Simulation summary

Formula  Space group  System  Theory  Remark  Result  observed
Pd₂B(101) surface  I4/mcm, no. 140  -  PBE  perhaps lowered by a distortion  surface energy 1.17 J/m²  -
Na2ZrF6  Immm  -  r2SCAN  -  volume 12.4 Å³ per atom  Na2ZrF6 (P21/c): volume 13.34 Å³/atom (diffraction)
Nd₂Rh₂AuSi₃  Amm2, no. 38  -  r2SCAN  -  formation energy -1.07 eV per atom  -
Pt₅SbP  P4/mmm, no. 123  -  r²SCAN, harmonic  -  lowest optical phonon at Γ (negative if imaginary) by r2SCAN 5 cm⁻¹; highest phonon at Γ without the LO shift by r2SCAN 333 cm⁻¹; lowest phonon among the waves that double the cell (negative if imaginary) by r2SCAN -45 cm⁻¹; most imaginary phonon (negative, or 0 if there is none) by r2SCAN -45 cm⁻¹; top of the phonon spectrum by r2SCAN 333 cm⁻¹  -
BaThI₆  P3̄1c, no. 163  -  HSE06  -  computed least direct gap 4.24 eV  -
HfO2: polar orthorhombic HfO2 with 1 La, 1 O, 1 Y and 2 H added, and 2 Hf removed, in charge state −2, structure 2a4e86  -  -  r2SCAN  -  energy from the start -0.79 eV  -
D019 ZrNi₃(0001) surface  P6₃/mmc, no. 194  no spin  r2SCAN  -  surface energy 2.18 J/m²  -
Ta₂TcRhAs₂(111̄) surface  P2₁/m, no. 11  -  PET-MAD  -  adsorption energy of whole N2 by a learned potential, which relaxed the structures -0.81 eV  -
GaAs:Cd (25% AlAs, [Cd] = 10^16.1 cm⁻³, growth temperature 400 °C, anion share 0.5)  -  -  VASP (PBEsol with hybrid band edges)  in holes, at the solubility limit  log10 of the doping limit per cm³ 16.38  -
La₂CeO₄S  R3̄m, no. 166  -  PBEsol, Reuss's bound at 300 K  -  Reuss bulk modulus at 300 K by PBEsol 121 GPa  -
BaAuSn  Pnma, no. 62  -  PBE  -  computed band gap 0.00 eV  -
Na₃TaBr₂F₆  P1̄, no. 2  -  r²SCAN+rVV10  -  formation energy -2.90 eV per atom  -
VAs(010) surface  Cmcm, no. 63  -  r2SCAN  -  surface energy 1.33 J/m²  -
Th2PaSbO5  P4/nmm  (001) surface  r²SCAN+rVV10  -  surface energy 0.75 J/m²  -
SiC: 4H-SiC with 1 O added, and 2 C and 1 Si removed, in charge state +2, structure 9eb06c  -  -  r2SCAN  -  energy from the start -3.25 eV  -
PtPb  P63/mmc  (10-10) surface  r²SCAN+rVV10  -  work function 4.17 eV  -
PtGe₂  Pnnm, no. 58  -  r2SCAN  -  density 10.64 g/cm³; energy above competing phases 16 meV/atom; cohesive energy 4.80 eV/atom; states at Fermi level 0.34 per eV per atom  -
NdTmSiO₅  P2₁/c, no. 14  -  r2SCAN  -  volume 12.8 Å³ per atom  -
PbCu₂SiS₄  P3₁21, no. 152  -  HSE06  -  computed least direct gap 2.49 eV  -
WMo₇N₁₂  Cm, no. 8  -  PBEsol, harmonic  -  lowest optical phonon at Γ (negative if imaginary) by PBEsol 139 cm⁻¹; highest phonon at Γ without the LO shift by PBEsol 1147 cm⁻¹; lowest phonon among the waves that double the cell (negative if imaginary) by PBEsol 84 cm⁻¹; most imaginary phonon (negative, or 0 if there is none) by PBEsol 0 cm⁻¹; top of the phonon spectrum by PBEsol 1148 cm⁻¹; mean phonon frequency by PBEsol 482 cm⁻¹  -
SmMgPd  P-62m  -  r2SCAN  -  formation energy -0.68 eV per atom  -
Si(111) terminated with 2/3 H and 1/3 I under +0.7% strain  -  -  PBEsol  -  grafting energy -0.267 eV per site  -
Ra2LaTaO6  C2/m  -  r2SCAN  -  computed band gap 4.03 eV  -
glaserite-type Rb₃YV₂O₈  -  -  HSE06  -  computed least direct gap 5.10 eV  -
AlN:(Li–O)  -  -  VASP (PBE+U)  -  level above the valence edge 1.341 eV; barrier to hole capture 0.220 eV; DLTS peak temperature 578 K; radiative electron capture coefficient 0.198 10⁻¹³ cm³/s  -
Ga-doped Si (10^20.07 cm⁻³) grown at 800 °C  -  -  VASP (PBEsol)  -  log10 of the holes per cm³ 20.07; log10 of the solubility per cm³ 19.66; supersaturation 0.132 eV  -
PdPtSi  C2/m  (001) surface  PET-MAD (on structures that it relaxed, not DFT)  -  barrier to splitting gaseous CO2 by a learned potential, which relaxed the structures 0.73 eV; barrier to splitting adsorbed CO2 by a learned potential, which relaxed the structures 1.01 eV  -
ThTi₂O₆  C2/m, no. 12  -  r²SCAN+rVV10  -  density-of-states mass of the electrons 3.60 mₑ; electron mass in the lightest direction 1.33 mₑ; electron mass in the heaviest direction 31.58 mₑ; electrons' distance to the next band at their edge 0.40 eV; density-of-states mass of the holes 4.18 mₑ; hole mass in the lightest direction 1.02 mₑ  -
TlCuHfSe₃  Cmcm, no. 63  -  HSE06  -  computed band gap 1.24 eV  -
SrAl₂Se₄  Cccm, no. 66  -  HSE06  -  computed band gap 4.10 eV  -
Zr₂PbC MAX phase  -  -  r2SCAN  -  density 8.93 g/cm³; energy above competing phases -37 meV/atom; cohesive energy 6.25 eV/atom; states at Fermi level 0.41 per eV per atom  density 9.2 g/cm³ (M2AX (211 MAX phase), theoretical density from lattice parameters)
LiBeN(001) surface  P4/nmm, no. 129  -  r2SCAN  -  ionization energy 2.48 eV  -